DFT results

When SrScGa in P4/nmm is calculated with DFT-PBEsol (remark: without LO-TO splitting), the highest phonon wavenumber at q = 0 (without LO–TO splitting) is 208 cm^-1.
We ran DFT-r2SCAN on ordered Sc2Se1.5S0.5Te in C2 (+1% (010) biaxial strain) (remark: without LO-TO splitting) and found that its highest phonon wavenumber at q = 0 (without LO–TO splitting) is 289 cm^-1.
When NaLiAg2HfS4 in P-42m (-1% (001) biaxial strain) is calculated with DFT-PBEsol (remark: without LO-TO splitting), the highest phonon wavenumber at q = 0 (without LO–TO splitting) is 423 cm^-1.
We ran DFT-r2SCAN on K2TlInO4 in P2/m (remark: without LO-TO splitting) and found that its highest phonon wavenumber at q = 0 (without LO–TO splitting) is 472 cm^-1.
We ran DFT-HSE06 on CaNi3B in P4mm (same cell size and shape as CaPt3B) (remark: doubtful: a control may not isolate what it is meant to, or may not be quite as described; without LO-TO splitting) and found that its highest phonon wavenumber at q = 0 (without LO–TO splitting) is 419 cm^-1.
When Sr4GeSI2 in P2/m is calculated with DFT-r2SCAN (remark: without LO-TO splitting), the highest phonon wavenumber at q = 0 (without LO–TO splitting) is 194 cm^-1.
When Rb3VSe4 in I-43m is calculated with PET-OMat-S (machine-learned potential) (remark: without LO-TO splitting), the highest phonon wavenumber at q = 0 (without LO–TO splitting) is 354 cm^-1.
When Ti5VNiPd in Pmm2 (+1.5% (100) biaxial strain) is calculated with DFT-PBEsol (remark: without LO-TO splitting), the highest phonon wavenumber at q = 0 (without LO–TO splitting) is 316 cm^-1.
When ordered Mg0.4Cd0.6S in R-3m (+2% (10-10) biaxial strain) is calculated with DFT-PBEsol (remark: without LO-TO splitting), the highest phonon wavenumber at q = 0 (without LO–TO splitting) is 350 cm^-1.
When VSiO2 in R-3m is calculated with DFT-HSE06 (remark: doubtful: the run may have ended in a false, metastable or unconverged electronic or spin state; without LO-TO splitting), the highest phonon wavenumber at q = 0 (without LO–TO splitting) is 694 cm^-1.
When InZn2 in R-3m is calculated with HSE12s (remark: without LO-TO splitting), the highest phonon wavenumber at q = 0 (without LO–TO splitting) is 170 cm^-1.
When ordered In0.5Ga0.5P in Cm is calculated with MACE-MPA-0 (machine-learned potential) (remark: without LO-TO splitting), the highest phonon wavenumber at q = 0 (without LO–TO splitting) is 336 cm^-1. Experimentally, In0.5Ga0.5P (alloy, F-43m) has a highest zone-centre phonon of 372 cm⁻¹ (infrared transmission).
When ScCd2 in P6/mmm is calculated with DFT-HSE06 (remark: without LO-TO splitting), the highest phonon wavenumber at q = 0 (without LO–TO splitting) is 164 cm^-1.
When Mg2La2Ag3AuGa2 in C2 is calculated with DFT-PBEsol (remark: without LO-TO splitting), the highest phonon wavenumber at q = 0 (without LO–TO splitting) is 248 cm^-1.
We ran PET-OMat-S (machine-learned potential) on ZnGa2Se2 in R-3m (remark: without LO-TO splitting) and found that its highest phonon wavenumber at q = 0 (without LO–TO splitting) is 292 cm^-1.
When ordered Cd0.5Mg0.5S0.25Se0.75 in Amm2 is calculated with CAM-B3LYP (remark: without LO-TO splitting), the highest phonon wavenumber at q = 0 (without LO–TO splitting) is 305 cm^-1.
When Cs2TeF4Cl2 in I4/mmm is calculated with DFT-PBEsol (remark: without LO-TO splitting), the highest phonon wavenumber at q = 0 (without LO–TO splitting) is 477 cm^-1.
When FeCd2Ag in P4/mmm (ε_biax = +3% in the (001) plane, all other strains zero) is calculated with HSE12s (remark: doubtful; without LO-TO splitting), the highest phonon wavenumber at q = 0 (without LO–TO splitting) is 146 cm^-1.
When Ba3Lu2Se6 in I4/mmm is calculated with DFT-PBEsol (remark: without LO-TO splitting), the highest phonon wavenumber at q = 0 (without LO–TO splitting) is 236 cm^-1.
We ran WC on wurtzite BP (ε_biax = +2.25% in the (11-20) plane, all other strains zero) (remark: without LO-TO splitting) and found that its highest phonon wavenumber at q = 0 (without LO–TO splitting) is 795 cm^-1. In the lab, unstrained BP (zinc blende, F-43m) shows a highest zone-centre phonon of 794 cm⁻¹ (300 K, Raman scattering).
We ran PET-MAD-S 1.6 (machine-learned potential) on wurtzite InP (+1.5% axial strain in the [1-100] direction) (remark: without LO-TO splitting) and found that its highest phonon wavenumber at q = 0 (without LO–TO splitting) is 319 cm^-1. Measurements on unstrained InP (zinc blende (B3), F-43m) find a highest zone-centre phonon of 306.9 cm⁻¹ (confocal micro-Raman).
When Si7C in Pm is calculated with DFT-PBEsol (remark: without LO-TO splitting), the highest phonon wavenumber at q = 0 (without LO–TO splitting) is 704 cm^-1.
When Al3B2NAs4 in R3m (on the lattice of Ga3B2NAs4) is calculated with MACE-MPA-0 (machine-learned potential) (remark: without LO-TO splitting), the highest phonon wavenumber at q = 0 (without LO–TO splitting) is 639 cm^-1.
When AlGa2PSb2 in I-4m2 is calculated with SevenNet-l3i5 (machine-learned potential) (remark: without LO-TO splitting), the highest phonon wavenumber at q = 0 (without LO–TO splitting) is 324 cm^-1.